* rutile (titanium dioxide), -1% (001) biaxial strain: r²SCAN lattice constant a 4.551 Å, lattice constant c 2.973 Å, density 4.307 g/cm³, mean distance to the nearest neighbour 1.949 Å, shortest distance from O to its first shell of neighbours 1.949 Å, longest distance from O to its first shell of neighbours 1.958 Å; vs experimental value: unstrained TiO2 (rutile, P42/mnm): a = 4.594 Å, density = 4.25 g/cm³ (from X-ray cell)